{"compound": "ScRhPtSn", "space_group": "I-4m2", "method": "LDA", "ΔE_f [eV/atom]": -0.93}
{"compound": "Nb7Ir", "space_group": "I4/mmm", "method": "HSE06", "ΔE_f [eV/atom]": -0.28}
{"compound": "monoclinic Ba1 Ca2 O8 Sr1", "space_group": "#12", "method": "PBEsol", "ΔE_f [eV/atom]": -1.96}
{"compound": "monoclinic As1 In5 P3 Sb1", "space_group": "#8", "method": "PBEsol", "ΔE_f [eV/atom]": -0.16}
{"compound": "orthorhombic S2 Te1 Zn3", "space_group": "#24", "method": "TM", "remark": "doubtful: it includes the strain energy of another functional's geometry", "ΔE_f [eV/atom]": -0.47}
{"compound": "orthorhombic Cd4 S3 Se2 Sr1", "space_group": "#71", "method": "r2SCAN+rVV10+SOC", "ΔE_f [eV/atom]": -1.04}
{"compound": "BSeF", "space_group": "P3m1", "method": "LDA", "remark": "doubtful: it includes the strain energy of another functional's geometry", "ΔE_f [eV/atom]": -1.39}
{"compound": "orthorhombic Cu1 Pt2 Zn1", "space_group": "#65", "method": "r2SCAN", "ΔE_f [eV/atom]": -0.41}
{"compound": "triclinic Sc2 Se1 Te3 Zn1", "space_group": "#1", "method": "PBEsol", "ΔE_f [eV/atom]": -0.82}
{"compound": "rhombohedral Ag1 Ga1 S1 Se1", "space_group": "#160", "method": "r2SCAN+D4", "ΔE_f [eV/atom]": -0.08}
{"compound": "HfNbTi2C4", "space_group": "Pmm2", "method": "rev-vdW-DF2", "ΔE_f [eV/atom]": -0.91}
{"compound": "tetragonal As4 B1 N1 Sb4", "space_group": "#82", "method": "PBEsol", "ΔE_f [eV/atom]": 0.26}
{"compound": "trigonal K1 Rh1 Te2", "space_group": "#164", "method": "LDA", "remark": "doubtful: it includes the strain energy of another functional's geometry", "ΔE_f [eV/atom]": -0.64}
{"compound": "Ca2AlTaO6", "space_group": "Fm-3m", "method": "SevenNet-0+D3(BJ) (machine-learned potential)", "ΔE_f [eV/atom]": -3.16}
{"compound": "monoclinic Ba2 Br2 Hg1 O1 S1", "space_group": "#8", "method": "r2SCAN+D3(BJ)", "remark": "doubtful: it includes the strain energy of another functional's geometry", "ΔE_f [eV/atom]": -2.06}
{"compound": "orthorhombic La2 N4 W1", "space_group": "#70", "method": "LDA", "ΔE_f [eV/atom]": -1.45}
{"compound": "tetragonal Hf1 Mo1 Ni1 Zr1", "space_group": "#99", "method": "vdW-DF2", "remark": "doubtful: it includes the strain energy of another functional's geometry", "ΔE_f [eV/atom]": -0.25}
{"compound": "tetragonal Mo1 Nb5 Sn2", "space_group": "#115", "method": "TM", "remark": "doubtful: it includes the strain energy of another functional's geometry", "ΔE_f [eV/atom]": -0.30}
{"compound": "tetragonal Ag1 Ga1 Hg2 S4", "space_group": "#121", "method": "r2SCAN+D3(BJ)+SOC", "ΔE_f [eV/atom]": -0.49}
{"compound": "VAg3", "space_group": "Pm-3m", "method": "r2SCAN", "ΔE_f [eV/atom]": 0.26}
{"compound": "monoclinic Ge4 S1 Sr2 Te5", "space_group": "#12", "method": "HSE06", "ΔE_f [eV/atom]": -0.61}
{"compound": "rhombohedral S2 Sc3", "space_group": "#166", "method": "SevenNet-l3i5 (machine-learned potential)", "ΔE_f [eV/atom]": -1.47}
{"compound": "NbMnRuIr", "space_group": "F-43m", "method": "PBEsol", "ΔE_f [eV/atom]": -0.21}
{"compound": "monoclinic Ba1 Ge4 Sb4 Sr1", "space_group": "#10", "method": "vdW-DF3-opt1", "ΔE_f [eV/atom]": -0.34}
{"compound": "monoclinic Li1 Rb1 S2 Zn1", "space_group": "#15", "method": "rVV10", "remark": "doubtful: it includes the strain energy of another functional's geometry", "ΔE_f [eV/atom]": -1.23}
{"compound": "rock-salt InSe", "space_group": "Fm-3m", "method": "r2SCAN+D3(BJ)", "ΔE_f [eV/atom]": -0.57, "experimental value": "InSe (R3m): formation enthalpy = -118 kJ/mol (at 298 K)"}
{"compound": "Si2GeAl", "space_group": "Cm", "method": "r2SCAN", "ΔE_f [eV/atom]": 0.34}
{"compound": "orthorhombic Au1 C4 N3", "space_group": "#46", "method": "rVV10", "remark": "doubtful: it relaxed to a cell whose proportions differ from the given one's by over 8%", "ΔE_f [eV/atom]": 0.49}
{"compound": "Fe3Rh", "space_group": "Pm-3m", "method": "rSCAN", "remark": "not the ground state", "ΔE_f [eV/atom]": 0.00}
{"compound": "monoclinic As2 La6 P1 Sb3", "space_group": "#12", "method": "HSE06", "ΔE_f [eV/atom]": -1.65}
{"compound": "orthorhombic manganese phosphide", "space_group": "#63", "method": "RPA@r2SCAN", "ΔE_f [eV/atom]": -0.17, "experimental value": "MnP (CoP type): formation enthalpy = -23 kcal/mol (298 K)"}
{"compound": "tetragonal copper thiophosphate", "space_group": "#121", "method": "MS0", "ΔE_f [eV/atom]": -0.25}